HSE06 run on La6Bi2Te3S in No. 12 finished: theoretical VBM–CBM gap = 0.00 eV
HSE06 run on AcUPO2 in Cmcm (remark: HSE06 closes the semilocal gap, though in our runs on magnetic salts it nearly always widened so narrow a gap, so its electrons may have settled in another state) finished: theoretical VBM–CBM gap = 0.00 eV
HSE06 run on SnSe5 in No. 12 finished: theoretical VBM–CBM gap = 0.78 eV
r2SCAN+U+rVV10 run on Rb2KCu2Cl7 in I4/mmm finished: theoretical VBM–CBM gap = 0.00 eV
r²SCAN run on Pd3Al in No. 140 finished: theoretical VBM–CBM gap = 0.00 eV
r²SCAN run on MnFeGe in Pnma finished: theoretical VBM–CBM gap = 0.00 eV
r²SCAN run on CaScAgIn in No. 216 finished: theoretical VBM–CBM gap = 0.00 eV
HSE06 run on K3CoH6 in No. 62 finished: theoretical VBM–CBM gap = 4.27 eV
HSE06 run on Fe3W4N8 in No. 12 finished: theoretical VBM–CBM gap = 0.00 eV
r2SCAN+rVV10 run on Tl3Ac2PuSe6 in C2/m finished: theoretical VBM–CBM gap = 0.97 eV
HSE06 run on Rb6CdBr8 in No. 225 finished: theoretical VBM–CBM gap = 4.61 eV
HSE06 run on FrAsS3 in No. 71 finished: theoretical VBM–CBM gap = 2.47 eV
HSE06 run on weberite-type Ag2NiAlF7 finished: theoretical VBM–CBM gap = 3.94 eV
HSE06 run on Zr4SiTe5 in No. 12 finished: theoretical VBM–CBM gap = 0.00 eV
HSE06 run on Na3Pm2TmSe6 in No. 12 (remark: 4f levels left out) finished: theoretical VBM–CBM gap = 2.57 eV
HSE06 run on Li3Sc2US6 in No. 12 finished: theoretical VBM–CBM gap = 0.61 eV
r2SCAN+rVV10 run on SrIr in P63/mmc finished: theoretical VBM–CBM gap = 0.00 eV
HSE06 run on Li4BiScO6 in No. 5 finished: theoretical VBM–CBM gap = 3.65 eV
r²SCAN run on VPtGa in No. 65 finished: theoretical VBM–CBM gap = 0.00 eV
HSE06 run on C18H14N4OS in No. 4 finished: theoretical VBM–CBM gap = 3.44 eV
HSE06 run on MnTeCl6 in No. 12 finished: theoretical VBM–CBM gap = 3.40 eV
HSE06 run on CaAg(SeO3)2 in No. 15 finished: theoretical VBM–CBM gap = 2.21 eV
HSE06 run on Ag2MgTiS4 in No. 82 finished: theoretical VBM–CBM gap = 2.38 eV
HSE06 run on C6H7Cl2N in P-1 finished: theoretical VBM–CBM gap = 3.77 eV
r²SCAN run on Mg17Zn11Si in No. 8 finished: theoretical VBM–CBM gap = 0.00 eV
HSE06 run on Mg5CrS6 in C2/m finished: theoretical VBM–CBM gap = 2.08 eV
HSE06 run on C12H11NO2S2 in P-1 finished: theoretical VBM–CBM gap = 3.54 eV
HSE06 run on Nb3TeI4Cl3 in No. 156 finished: theoretical VBM–CBM gap = 1.56 eV
r²SCAN run on Co8N in Fm-3m finished: theoretical VBM–CBM gap = 0.00 eV
r²SCAN run on MgFeIr4Ga2 in P4/mmm finished: theoretical VBM–CBM gap = 0.00 eV
HSE06 run on LiAgGa2Se4 in I-4 finished: theoretical VBM–CBM gap = 2.31 eV [expt.: Li0.5Ag0.5GaSe2 (alloy, I-42d): band gap = 2.2 eV]
r²SCAN run on MgPd3Al6 in P21/m finished: theoretical VBM–CBM gap = 0.00 eV